Calculated properties

1. Na2CrOCl5 (Cm, No. 8): PET-OMat-S (machine-learned potential) (remark: without LO-TO splitting) highest phonon wavenumber at q = 0 (without LO–TO splitting) 833 cm⁻¹
2. BaCa5HfO8 (Immm): MACE-MPA-0 (machine-learned potential) Voigt–Reuss–Hill shear modulus 57.28 GPa, aggregate Young's modulus Y (VRH) 142.6 GPa, ω_max(Γ) of the simulation cell 582.1 cm⁻¹, mixing energy relative to Ba6HfO8 and Ca6HfO8 in the Fm-3m structure 64.16 meV per atom, ν_VRH 0.245, longitudinal wave speed c_L in a polycrystal 6.155 km/s
3. Na2PtI6 (R-3), +1.5% uniaxial strain along [11-20]: PET-OMat-S+D3(BJ) (machine-learned potential) (remark: without LO-TO splitting) highest phonon wavenumber at q = 0 (without LO–TO splitting) 173 cm⁻¹
4. LaScPt2Ga2 (P-3m1, No. 164): PET-MAD-S 1.6 (machine-learned potential) Voigt–Reuss–Hill shear modulus 30.07 GPa, aggregate Young's modulus Y (VRH) 81.48 GPa, c11 178.0 GPa, c12 99.97 GPa, c13 56.38 GPa, c33 108.1 GPa
5. Al3BAs3Sb (P3m1, No. 156): PBEsol (remark: doubtful: differences from other cells or methods may come from unequal k-meshes, smearings or other settings) softest optical mode frequency at q = 0 (negative if unstable) 43.38 cm⁻¹
6. Hf2TiSnC4 (P3m1, No. 156): DD-RSH-CAM calculated VBM–CBM gap 1.61 eV
7. Ba6ZrSe5S3 (Fmm2, No. 42): PET-OMAD-S+D3(BJ) (machine-learned potential) E_form -1.95 eV per atom
8. Mg3Zn5S7Se (P3m1, No. 156): optB88-vdW (remark: doubtful: it includes the strain energy of another functional's geometry) E_form -1.18 eV per atom
9. V5Ru (Cmmm): SG4 average volume per atom 12.9 Å³/atom
10. HfV2B6 (P6/mmm, No. 191): LDA E_form -0.87 eV per atom
11. Ag2BiAsO6 (C2, No. 5): r2SCAN average volume per atom 13.7 Å³/atom
12. Hg2STe (R3m): PBEsol softest optical mode frequency at q = 0 (negative if unstable) 16.35 cm⁻¹
13. TiSi3C4 (P-4m2): AK13 harmonic mean of the directional hole effective masses 0.710 m₀
14. FeGa2Se4 (I-4, No. 82): PET-OMat-S (machine-learned potential) bulk elastic modulus 36 GPa
15. PdPtH6 (R-3, No. 148): WC softest optical mode frequency at q = 0 (negative if unstable) 106.3 cm⁻¹
16. Sc2HfN2 (Immm, No. 71): LDA electronic density of states near the Fermi level (within about 0.2 eV) 0.506 states/eV per atom
17. KAuO2 (Cmcm): PBEsol calculated E_g (direct) 1.976 eV
18. SnWS4 (P-6m2, No. 187): vdW-DF-cx electronic density of states near the Fermi level (within about 0.2 eV) 0.110 states/eV per atom
19. K2Li2PtO4 (C2/m, No. 12), +1% uniaxial strain along [001]: r2SCAN (remark: without LO-TO splitting) highest phonon wavenumber at q = 0 (without LO–TO splitting) 708 cm⁻¹
20. VP (vanadium phosphide) (P-6m2, No. 187): PBEsol+SOC electronic density of states near the Fermi level (within about 0.4 eV) 0.489 states/eV per atom
21. Cu3PSSe3 (Cm): GW (G0W0 from HSE06) calculated VBM–CBM gap 1.05 eV
22. Ba3Sr5Pb16 (Pm, No. 6), on the lattice of Ba3Sr5Sn16: HSE06 calculated VBM–CBM gap 0.00 eV
23. Cd2HgSe3 (Cmc21, No. 36): HSE06 calculated VBM–CBM gap 1.01 eV
24. D022 MoNi3 (I4/mmm, No. 139): PBEsol (ρλ)_avg over directions 8.607 10⁻¹⁶ Ω m², in-plane ρλ product 6.470 10⁻¹⁶ Ω m², ρλ along the c-axis 25.37 10⁻¹⁶ Ω m², ν_VRH 0.319, longitudinal wave speed c_L in a polycrystal 6.394 km/s, transverse elastic wave velocity in the polycrystal 3.300 km/s
25. zinc-blende boron phosphide, -1% uniaxial strain along [110]: BLYP average volume per atom 12.0 Å³/atom [experiment: unstrained BP (F-43m): volume 11.77 Å³/atom (diffraction)]
26. MgZr2C (R3m, No. 160), on the lattice of MgTi2C: PBEsol in-plane ρλ product 12.38 10⁻¹⁶ Ω m², ρλ along the c-axis 16.35 10⁻¹⁶ Ω m²
27. Cs3TlF4 (R3m), -2% biaxial strain in the (0001) plane: HSE06 (remark: without LO-TO splitting) highest phonon wavenumber at q = 0 (without LO–TO splitting) 199 cm⁻¹
28. CaAg3Au2 (Imm2, No. 44): PBEsol electronic density of states near the Fermi level (within about 0.4 eV) 0.375 states/eV per atom, Voigt–Reuss–Hill shear modulus 33.92 GPa, aggregate Young's modulus Y (VRH) 91.51 GPa, ω_max(Γ) of the simulation cell 245.3 cm⁻¹, mixing energy relative to CaAu5 and CaAg5 in the F-43m structure -45.19 meV per atom, ν_VRH 0.349
29. VFeSb (P63/mmc), +3% uniaxial strain along [1-100], other dimensions held: r2SCAN (remark: doubtful: the cells may be in different spin or electronic states, so their differences needn't come from the stated change) electronic density of states near the Fermi level (within about 0.2 eV) 0.777 states/eV per atom, spin polarization near the Fermi level 24.71 %, largest atomic spin magnetic moment 2.302 μB
30. Sc3Al3P2O6 (C2/m): EV93 harmonic mean of the directional hole effective masses 0.597 m₀
31. ZrNiGe (P63mc): LDA electronic density of states near the Fermi level (within about 0.2 eV) 0.261 states/eV per atom
32. WHfTiO6 (P312, No. 149): rMS-RPBEl net magnetization 0.22 μB/atom